Computed values

crystal	space group	case	method	result	measured
WTa3ZrC5	Cm	-0.75% biaxial strain in the (010) plane	PBEsol	lattice constant a 10.39 Å; lattice constant b 3.167 Å; lattice constant c 7.679 Å; density 13.26 g/cm³; mean distance to the nearest neighbour 2.192 Å; shortest distance from C to its first shell of neighbours 2.161 Å	-
BiSn2ScO6	Imm2	at 4 GPa	PBE	lattice constant a 5.910 Å; lattice constant b 8.202 Å; lattice constant c 6.028 Å; density 6.676 g/cm³; mean distance to the nearest neighbour 2.076 Å; shortest distance from O to its first shell of neighbours 1.970 Å	-
CdZn2HgSe2Te2	Cmm2	-	r²SCAN	lattice constant a 8.587 Å; lattice constant b 8.689 Å; lattice constant c 6.166 Å; density 6.186 g/cm³; mean distance to the nearest neighbour 2.585 Å; shortest distance from Cd to its first shell of neighbours 2.658 Å	-
BaGe	Cmcm	+1% uniaxial strain along [100]	PBE	lattice constant a 5.147 Å; lattice constant b 12.18 Å; lattice constant c 4.341 Å; density 5.126 g/cm³; mean distance to the nearest neighbour 3.080 Å; shortest distance from Ge to its first shell of neighbours 2.680 Å	BaGe (Cmcm): a = 5.062, b = 11.954, c = 4.301 Å (X-ray diffraction, on the paper's own axes)
Ge2In2STe4	Cm	-	r²SCAN	lattice constant a 13.52 Å; lattice constant b 5.894 Å; lattice constant c 9.425 Å; density 5.650 g/cm³; mean distance to the nearest neighbour 2.690 Å; β of the conventional cell 134.1 °	-
AgW	Pm-3m	at 2 GPa	PBE	lattice constant a 3.203 Å; density 14.73 g/cm³; mean distance to the nearest neighbour 2.774 Å; shortest distance from W to its first shell of neighbours 2.774 Å; longest distance from W to its first shell of neighbours 2.774 Å; change in volume -0.962 %	-
Al6Ni4HfBa	P6/mmm	-	PBEsol	lattice constant a 5.272 Å; lattice constant c 7.932 Å; density 6.198 g/cm³; mean distance to the nearest neighbour 2.565 Å; shortest distance from Ni to its first shell of neighbours 2.450 Å; longest distance from Ni to its first shell of neighbours 2.550 Å	-
TaBiPb2O6	Amm2	-	PBEsol	lattice constant a 8.067 Å; lattice constant b 6.330 Å; lattice constant c 6.517 Å; density 8.985 g/cm³; mean distance to the nearest neighbour 2.068 Å	-
WTiO4	Cmmm	-	PBE	lattice constant a 6.685 Å; lattice constant b 6.925 Å; lattice constant c 2.875 Å; density 7.378 g/cm³; mean distance to the nearest neighbour 1.992 Å; shortest distance from O to its first shell of neighbours 1.974 Å	-
scheelite WCaO4	-	at 6 GPa	r²SCAN	lattice constant a 5.151 Å; lattice constant c 11.05 Å; density 6.524 g/cm³; mean distance to the nearest neighbour 1.884 Å; mean distance from the Ca site to its 8 nearest neighbours 2.391 Å	WCaO4 (scheelite, I41/a) at ambient pressure: a = 5.242, c = 11.372 Å (298 K, X-ray diffraction); WCaO4 (tetragonal, I41/a) at ambient pressure: density = 6.12 g/cm³ (293 K, X-ray density)
orthorhombic NiSi	Pnma	+2% biaxial strain in the (001) plane	PBE	lattice constant a 5.301 Å; lattice constant b 3.405 Å; lattice constant c 5.538 Å; density 5.766 g/cm³; mean distance to the nearest neighbour 2.303 Å; shortest distance from Ni to its first shell of neighbours 2.303 Å	NiSi (Pnma): a = 5.175, b = 3.332, c = 5.609 Å (diffraction, on the paper's own axes); unstrained NiSi (B31 (MnP type), Pnma): density = 5.86 g/cm³
Fe3MnPr8	P6_3mc	-	PBE	lattice constant a 10.20 Å; lattice constant c 7.203 Å	-